Computed values

Crystal; Space group; System; experiment; Method; Remark; Result
α-Ti; P63/mmc; +2.4% biaxial strain in the (0001) plane, other dimensions held; -; GGA-PBEsol; without LO-TO splitting; highest zone-center phonon frequency 187 cm-1
KYF₄; R3̄m; -; -; mBJ; doubtful; mean electron effective mass 2.41 m_e
Rb₄MgNi₃F₁₂; Cmmm; -; -; PBE+U; -; "lattice constant a 8.253 Å; lattice constant b 16.51 Å; lattice constant c 4.132 Å"
BaPbZrNbO₆; P4mm; at 5 GPa; -; PET-OMat-S (machine-learned potential); -; volume 14.1 Å³/atom
MnTe; P6₃/mmc; +1% strain applied along the [112̄0] axis; MnTe (P63/mmc): ordered moment = 4.62 μB (for Mn, at 2 K, by neutron diffraction, on a single crystal); HSEsol; not the ground state; largest spin moment on one atom 4.268 μB
CeO₂; I4₁/amd; -; -; GGA-PBEsol; doubtful; "mean distance to the nearest neighbour 2.223 Å; lattice constant a 4.264 Å; shortest distance from Ce to another atom 2.223 Å"
GeSe; -; sheet, +2.25% uniaxial strain along a shortest lattice vector, other dimensions held; -; LDA; -; "energy relative to the unstrained cell 3.735 meV/atom; uniaxial stress, positive in tension 1.307 N/m"
MgAg₆Cl₈; Fm3̄m; under biaxial strain of +0.8% in the (110) plane; -; PBE0@PBE; -; calculated band gap 3.36 eV
CuBi₂ScSe₅; P3m1; -; -; rVV10; doubtful: it includes the strain energy of another functional's geometry; formation energy -0.61 eV/atom
Y2Sc3In2N7; R3m; -; -; PET-OMat-S+D3(BJ) (machine-learned potential); -; "elastic constant C44 95.39 GPa; Poisson's ratio (Hill average) 0.247; longitudinal speed of sound in a polycrystal 7.332 km/s; transverse speed of sound in a polycrystal 4.248 km/s; elastic Debye temperature 604.4 K"
CaCl2-type CaBr2; Pnnm; -0.5% uniaxial strain along [010]; -; PET-OMat-S (machine-learned potential); -; "energy relative to the unstrained cell 0.036 meV/atom; uniaxial stress, positive in tension -0.100 GPa"
PdNi₃; Cmmm; -; Ni0.75Pd0.25 (alloy, Fm-3m): saturation moment per atom = 0.59 μB; GGA-PBEsol; -; net magnetic moment 0.61 μB/atom
WRuIrCo; Pmmm; +0.75% strain applied along the [100] axis; -; r²SCAN; -; "density of states within about 0.2 eV of the Fermi level 0.486 states/eV per atom; mean Fermi velocity 4.978 10⁵ m/s"
AuNiIn8; C222; -; -; GGA-PBEsol; -; volume 23.2 Å³/atom
SnBi₂Se₂Te₂; R3m; -; -; rev-vdW-DF2; -; formation energy -0.31 eV/atom
MnZnSe₂; C2/m; under biaxial strain of +1% in the (001) plane; -; LDA; -; net magnetic moment 0.00 μB/atom